## monoclinic Li<sub>2</sub>B<sub>2</sub>Se<sub>5</sub> (#15), electrons as charge carriers
HSE06 + SOC results
thermoelectric power at 300 K and a carrier density of 1e+21 cm⁻³: -30 uV/K

## monoclinic BaBe<sub>2</sub>MnF<sub>8</sub> (#12)
r2SCAN + SOC results
MAE/V: 0.0076 MJ/m³
magnetocrystalline anisotropy (MCA): 0.0080 meV per magnetic atom

## chalcopyrite-type CuPN<sub>2</sub>(101)/tetragonal InGaSb<sub>2</sub>(001) [zincblende (100)] interface
r2SCAN+rVV10 with HSE06 band edges results
remark: this method missed its lab check
valence band step from the substrate to the film: -1.25 eV
conduction band step from the substrate to the film: 1.95 eV

## tetragonal NaGdCr<sub>2</sub>O<sub>8</sub> (#119)
r2SCAN + SOC results
μ<sub>orb</sub> of Gd (spins ∥ c): 0.014 μ_B
orbital moment per Gd atom (M ∥ a): 0.014 μ_B

## trigonal BaBiSbO<sub>6</sub> (#163), La-on-Ba substitution (La<sub>Ba</sub>), in equilibrium with the phases into which the crystal would decompose
r2SCAN with HSE06 band edges results
remark: further charges may be stable
energy of formation for net charge +1 with the electron chemical potential at the VBM: -1.44 eV

## tetragonal Co<sub>2</sub>FeGe (#123)
r2SCAN + SOC results
μ<sub>orb</sub> of Fe (spins ∥ c): 0.052 μ_B
orbital moment per Fe atom (M ∥ a): 0.047 μ_B

## tetragonal Fr<sub>2</sub>CuF<sub>8</sub> (#139)
r2SCAN meta-GGA results
net magnetization: 0.00 μ_B/atom

## rhombohedral Y<sub>2</sub>TiAl<sub>3</sub> (#166)
r2SCAN + SOC results
μ<sub>orb</sub> of Ti (spins ∥ c): -0.012 μ_B

## monoclinic K<sub>3</sub>VO<sub>3</sub>S (#11), Si-on-vanadium substitution (Si<sub>V</sub>), in the growth that favours it most
r2SCAN with HSE06 band edges results
defect formation energy E^f for a mid-gap Fermi level: 0.94 eV

## monoclinic CuInSeS (#9)
GW (G₀W₀@HSE06) results
calculated direct band gap: 1.26 eV
calculated E<sub>gap</sub> with SO coupling: 1.26 eV
calculated SOC-corrected minimum direct gap: 1.26 eV
measured: CuInSeS (alloy, I-42d): band gap 1.2 eV

## orthorhombic CePt (#63)
r2SCAN meta-GGA results
avg. Bader charge (Ce): 1.49 e
avg. Bader charge (Pt): -1.49 e

## monoclinic Cu<sub>2</sub>Ga<sub>2</sub>Te<sub>3</sub>S (#5), S vacancy (V<sub>S</sub>)
DD-RSH-CAM results
(-/0) charge transition level above the VBM: 0.99 eV
(-/0) charge transition level below the CBM: 0.81 eV
(2-/-) charge transition level above the VBM: 1.26 eV
(2-/-) charge transition level below the CBM: 0.55 eV

## monoclinic C<sub>4</sub>H<sub>2</sub>KN<sub>3</sub>O (#14), hole transport
r2SCAN + SOC results
remark: The holes are so heavy that they may hop rather than move in bands, which the calculation assumes
maximum PF/τ at 300 K: 2.9 ×10¹⁰ W/(m K² s)
maximum PF/τ at 600 K: 1.8 ×10¹⁰ W/(m K² s)
maximum PF/τ at 900 K: 1.3 ×10¹⁰ W/(m K² s)

## tetragonal Ni<sub>6</sub>IrPd (#123)
r2SCAN + SOC results
MAE/V: 5.15 MJ/m³
magnetocrystalline anisotropy (MCA): 0.43 meV per magnetic atom
μ₀H_a: 17 T
dimensionless magnetic hardness (κ): 3.25
upper bound on (BH)_max: 122 kJ/m³

## trigonal barium zinc niobate (#164), Co-on-Zn substitution (Co<sub>Zn</sub>), in the growth that favours it most
r2SCAN with HSE06 band edges results
remark: further charges may be stable
defect formation energy E^f for a mid-gap Fermi level: 0.00 eV

## tetragonal KNaLaNbO<sub>5</sub> (#129), Ba-on-K substitution (Ba<sub>K</sub>), in the growth that favours it most
r2SCAN with HSE06 band edges results
remark: further charges may be stable
energy of formation for net charge 0 with the electron chemical potential at the VBM: 0.59 eV

## tetragonal ScMn<sub>4</sub>Si<sub>2</sub> (#136)
r2SCAN + SOC results
MAE/V: 0.28 MJ/m³
magnetocrystalline anisotropy (MCA): 0.045 meV per magnetic atom

## orthorhombic TiCrMn (#74)
r2SCAN + SOC results
orbital moment per Mn atom (M ∥ a): 0.006 μ_B
μ<sub>orb</sub> of Mn (spins ∥ c): 0.004 μ_B

## triclinic Cu<sub>2</sub>ZnSnSe<sub>3</sub>S (#1)
r2SCAN meta-GGA results
rms vibrational amplitude of copper along a single axis at T = 298 K: 0.130 angstrom
rms vibrational amplitude of zinc along a single axis at T = 298 K: 0.115 angstrom
rms vibrational amplitude of tin along a single axis at T = 298 K: 0.097 angstrom
rms vibrational amplitude of selenium along a single axis at T = 298 K: 0.100 angstrom
rms vibrational amplitude of sulfur along a single axis at T = 298 K: 0.100 angstrom

## tetragonal Ba<sub>2</sub>Cu<sub>3</sub>AuSb<sub>4</sub> (#115)
r2SCAN meta-GGA results
electric field gradient (EFG) V<sub>zz</sub> at gold nuclei: -2.31 ×10²¹ V/m²
η of the EFG at Au: 0.00

## tetragonal LaPd<sub>2</sub>PtSi (#99)
r2SCAN meta-GGA results
electric field gradient (EFG) V<sub>zz</sub> at platinum nuclei: -31.8 ×10²¹ V/m²
η of the EFG at Pt: 0.00

## monoclinic NiPt<sub>2</sub> (#12)
r2SCAN + SOC results
Ni orbital moment for magnetization along [0.77 0 1]: 0.027 μ_B
Ni orbital magnetic moment (spin quantization axis along b): -0.003 μ_B

## tetragonal CaRuIrAs<sub>2</sub> (#119), Ir-193 Mossbauer data
r2SCAN meta-GGA results
Ir Mössbauer ΔE<sub>Q</sub>: 1.66 mm/s
electric field gradient (EFG) V<sub>zz</sub> at iridium nuclei: 10.8 ×10²¹ V/m²
η of the EFG at Ir: 0.00

## K3Mn2Cl7 (I4/mmm)
r2SCAN + SOC results
μ<sub>orb</sub> of Mn (spins ∥ c): 0.005 μ_B
m<sub>orb</sub>(Mn) for M ∥ [1 −1 0]: 0.005 μ_B